rutile HfO2 was studied in HSEsol, where its cell volume per atom equals 12.3 Å³/atom. Measurements on HfO2 (P21/c) find a volume of 11.53 Å³/atom (diffraction). Within r²SCAN+rVV10, InAs (space group Pbam) is found to have a cell volume per atom of 28.4 Å³/atom. In the lab, InAs (F-43m) shows a volume of 27.79 Å³/atom (diffraction). ScTaB4 (space group Pbam, No. 55) was studied in r²SCAN, where its cell volume per atom equals 10.2 Å³/atom. Within r²SCAN, Tl4PbBi3 (space group Im-3m, No. 229) is found to have a cell volume per atom of 30.9 Å³/atom. Within r²SCAN, Li3UO3N (space group Immm, No. 71) is found to have a cell volume per atom of 10.4 Å³/atom. Within r²SCAN, PaTcGe (space group P-62m) is found to have a cell volume per atom of 19.0 Å³/atom. Within r²SCAN+rVV10, CaAlGeN3 (space group Cc, No. 9) is found to have a cell volume per atom of 12.5 Å³/atom. Ti2N (space group Pbcn, No. 60) was studied in PBEsol, where its cell volume per atom equals 12.0 Å³/atom. Experiment gives Ti2N (I41/amd) a volume of 12.58 Å³/atom (diffraction). Within r²SCAN+rVV10, K2HgZn2SnTe6 (space group C2/c, No. 15) is found to have a cell volume per atom of 34.7 Å³/atom. Within r²SCAN+rVV10, TmMgAgAs2 (space group P3m1, No. 156) is found to have a cell volume per atom of 21.3 Å³/atom. Within r²SCAN, LiCuBe4 (space group F-43m, No. 216) is found to have a cell volume per atom of 9.1 Å³/atom. Within r²SCAN, YTa3N6 (space group P2_1/m, No. 11) is found to have a cell volume per atom of 11.3 Å³/atom. Within r²SCAN+U, Ca2FeOsO6 (space group Cm, No. 8) is found to have a cell volume per atom of 11.4 Å³/atom. Within r²SCAN, HfWTe (space group P4/nmm, No. 129) is found to have a cell volume per atom of 24.6 Å³/atom. Within r²SCAN, cubic Dy2Ge2O7 is found to have a cell volume per atom of 11.1 Å³/atom. Within r²SCAN, Li3MgZrNb3W4O24 (space group Pmm2, No. 25) is found to have a cell volume per atom of 11.4 Å³/atom. Within r²SCAN+U, MnTiO3-I is found to have a cell volume per atom of 10.9 Å³/atom. Experiment gives it a volume of 10.89 Å³/atom (diffraction). Within r²SCAN, CdIn2SiTe4 (space group I-42m, No. 121) is found to have a cell volume per atom of 31.9 Å³/atom. CaNiCo2O6 (space group P6_3/m, No. 176) was studied in r²SCAN, where its cell volume per atom equals 11.2 Å³/atom. HgZn5Si6As12 (space group I-4, No. 82) was studied in r²SCANh, where its cell volume per atom equals 21.8 Å³/atom. CaPt2B (space group P6222) was studied in r²SCAN+rVV10, where its cell volume per atom equals 16.1 Å³/atom. Pt16Sn16S15 (space group R3, No. 146) was studied in r²SCAN, where its cell volume per atom equals 19.8 Å³/atom. Within HSE06, LiZnGaGeP2S2 (space group P-4, No. 81) is found to have a cell volume per atom of 20.1 Å³/atom. Within HSE06, KMgAlAs2 (space group P2/m, No. 10) is found to have a cell volume per atom of 25.4 Å³/atom.